DFT results

- Bi2Sb4Se3Te6 (P1, triclinic), S_{Se} (next to 1 Bi and 5 Sb), 1 in 6: HSE06+D3(BJ) computed maximum bandgap in the neighbourhood of the Fermi energy 0.480 eV, computed E_LUMO − E_HOMO 0.480 eV
- In3Ga2PAs4 (Cm, monoclinic): DD-r2SCANH computed maximum bandgap in the neighbourhood of the Fermi energy 0.926 eV, computed E_LUMO − E_HOMO 0.926 eV
- TiSi3O8 (P3, trigonal): DD-RSH-CAM computed maximum bandgap in the neighbourhood of the Fermi energy 10.03 eV, computed E_LUMO − E_HOMO 10.03 eV
- LiNbO3-type MgTiO3 (R3c, rhombohedral): DD-RSH-CAM computed maximum bandgap in the neighbourhood of the Fermi energy 6.668 eV, computed E_LUMO − E_HOMO 6.668 eV; vs observed: MgTiO3 (R-3): band gap = 3.7 eV (298 K)
- MoS2Cl3 (P21/c), neutral Cl vacancy (site 2 of 3), 24-atom cell: optB88-vdW (remark: doubtful) computed maximum bandgap in the neighbourhood of the Fermi energy 0.675 eV
- zircon-type YVO4, Pt_{V}, 25% Pt: LDA+U (remark: doubtful) computed maximum bandgap in the neighbourhood of the Fermi energy 0.894 eV; vs observed: undoped YVO4 (zircon, I41/amd): band gap = 3.8 eV (single crystal, optical absorption and reflectance)
- In6Te2Se3S (P3m1, trigonal), Pb_{In} (site 6 of 6), 1 in 18: HSE06+D3(BJ) (remark: doubtful: the k-mesh, or the interpolation on it, may be too coarse) computed maximum bandgap in the neighbourhood of the Fermi energy 0.591 eV, total spin moment per cell 1 μ_B, largest local spin magnetic moment μ_spin 0.180 μ_B
- Ba3CaF8 (I4/mmm, tetragonal), neutral V_{Ba} (site 1 of 2), 24-atom cell: WC computed maximum bandgap in the neighbourhood of the Fermi energy 7.149 eV, computed E_LUMO − E_HOMO 0.000 eV